Simulation summary

* CoNi3Al3 in Imm2, No. 44, (100) slab, d_slab = 4.0 Å: r2SCAN+rVV10 electronic density of states near the Fermi level (within about 0.2 eV) 0.776 states/eV per atom, spin polarization ratio near the Fermi energy -33.34 %, maximum site-projected spin moment 1.835 μ_B
* MgGa5 in C2/m, No. 12, (110) slab, d_slab = 11.0 Å: LDA (remark: doubtful) electronic density of states near the Fermi level (within about 0.2 eV) 0.371 states/eV per atom
* BaIrGe in P4/nmm, No. 129, (100) slab, d_slab = 6.3 Å: LDA electronic density of states near the Fermi level (within about 0.2 eV) 0.449 states/eV per atom
* Ti8Ir2Ga in C2/m, (100) surface, 11.3 Å film: HSE06 electronic density of states near the Fermi level (within about 0.2 eV) 0.610 states/eV per atom
* V2Pd3 in I4/mmm, No. 139, (110) slab, d_slab = 5.7 Å: r2SCAN+D3(BJ)-ATM electronic density of states near the Fermi level (within about 0.2 eV) 1.107 states/eV per atom
* V4GeSiN2 in P-6m2, No. 187, (11-20) slab, d_slab = 5.9 Å: r2SCAN electronic density of states near the Fermi level (within about 0.2 eV) 0.888 states/eV per atom
* Sc3Rh4Zn in R-3m, No. 166, (10-10) slab, d_slab = 3.8 Å: HSE06 electronic density of states near the Fermi level (within about 0.2 eV) 0.359 states/eV per atom
* PtHg in P4/mmm: PBEsol electronic density of states near the Fermi level (within about 0.2 eV) 0.266 states/eV per atom, avg. Fermi velocity vF 10.53 10⁵ m/s
* NbW2Mo in Fm-3m, No. 225, (110) slab, d_slab = 4.5 Å: r2SCAN electronic density of states near the Fermi level (within about 0.2 eV) 0.943 states/eV per atom
* Nb4W3Mo4 in C2/m, No. 12, (110) slab, d_slab = 13.3 Å: PBEsol electronic density of states near the Fermi level (within about 0.2 eV) 0.713 states/eV per atom
* SrMg2Ag in Cmcm, No. 63, (001) slab, d_slab = 8.4 Å: mTASK electronic density of states near the Fermi level (within about 0.2 eV) 0.422 states/eV per atom
* La4YCu5 in P4/mmm, No. 123, (110) slab, d_slab = 10.0 Å: HSE06 electronic density of states near the Fermi level (within about 0.2 eV) 0.791 states/eV per atom
* In2PSb in P21/m, No. 11, (010) slab, d_slab = 11.0 Å: r2SCAN+D3(BJ) electronic density of states near the Fermi level (within about 0.2 eV) 0.379 states/eV per atom
* NbFeGe in Pnma, (100) surface, 12.5 Å film: TM electronic density of states near the Fermi level (within about 0.2 eV) 0.849 states/eV per atom
* tantalum arsenide (TaAs) in P63/mmc, No. 194, (10-10) slab, d_slab = 11.6 Å: HSE06 electronic density of states near the Fermi level (within about 0.2 eV) 0.425 states/eV per atom
* LaCuZnGa2 in I-4m2, (100) surface, 4.3 Å film: HSE06 electronic density of states near the Fermi level (within about 0.2 eV) 0.714 states/eV per atom
* CaY2As2 in P4/mbm, No. 127: WC electronic density of states near the Fermi level (within about 0.2 eV) 0.307 states/eV per atom
* CaPt2GeSi in P4/nmm, No. 129, (100) slab, d_slab = 8.5 Å: vdW-DF3-opt2 electronic density of states near the Fermi level (within about 0.2 eV) 0.565 states/eV per atom
* Ag4Sn in I4/m, (101) surface, 3.5 Å film: PBEsol electronic density of states near the Fermi level (within about 0.2 eV) 0.367 states/eV per atom
* Sc6Se2S3 in C2/m, No. 12, (010) slab, d_slab = 5.5 Å: LDA electronic density of states near the Fermi level (within about 0.2 eV) 0.979 states/eV per atom
* Hf2NbGa in P4/mmm, No. 123, (110) slab, d_slab = 7.3 Å: BEEF-vdW electronic density of states near the Fermi level (within about 0.2 eV) 1.138 states/eV per atom
* Ti2RuSi2 in P4/mbm, No. 127, (100) slab, d_slab = 6.1 Å: N12 electronic density of states near the Fermi level (within about 0.2 eV) 0.771 states/eV per atom
* Ta2Rh2In in I4/mmm, No. 139: HSE06 electronic density of states near the Fermi level (within about 0.2 eV) 0.479 states/eV per atom
* YSc4 in I4/m, No. 87: LDA electronic density of states near the Fermi level (within about 0.2 eV) 1.910 states/eV per atom, GH 26.20 GPa, Hill Young's modulus EH 68.12 GPa, C11 84.64 GPa, C12 37.91 GPa, C13 47.73 GPa
* ZrPdAg in P63/mmc, No. 194, (11-20) slab, d_slab = 9.4 Å: PBEsol electronic density of states near the Fermi level (within about 0.2 eV) 0.851 states/eV per atom
* Ni5Ga4Al in P4/mmm, No. 123: r2SCAN+rVV10 electronic density of states near the Fermi level (within about 0.2 eV) 0.388 states/eV per atom
* Ca5PdAu4, (110) film, about 8 Å thick, with Cu for the outermost Au: optPBE-vdW electronic density of states near the Fermi level (within about 0.2 eV) 0.590 states/eV per atom
* LaIr2In2 in I4/mmm, No. 139, (100) slab, d_slab = 6.4 Å: vdW-DF-cx electronic density of states near the Fermi level (within about 0.2 eV) 0.778 states/eV per atom
* TiFePt2 in I4/mmm, No. 139, (100) slab, d_slab = 3.8 Å: WC (remark: doubtful) electronic density of states near the Fermi level (within about 0.2 eV) 1.074 states/eV per atom, spin polarization ratio near the Fermi energy -42.94 %, maximum site-projected spin moment 3.041 μ_B
* Zr3Ag5, slab cut parallel to the (110) plane, ~7 Å thick, outermost Ag replaced by Au: PBEsol electronic density of states near the Fermi level (within about 0.2 eV) 0.674 states/eV per atom
* CoPd in P-3m1: PBEsol electronic density of states near the Fermi level (within about 0.2 eV) 1.170 states/eV per atom, spin polarization ratio near the Fermi energy -55.02 %, maximum site-projected spin moment 1.891 μ_B; vs observed: Co0.5Pd0.5 (alloy, Fm-3m): ordered moment 1.97 μB (for Co, magnetic diffuse neutron scattering)
* LaSnSe in I4/mmm, No. 139: mBEEF electronic density of states near the Fermi level (within about 0.2 eV) 0.443 states/eV per atom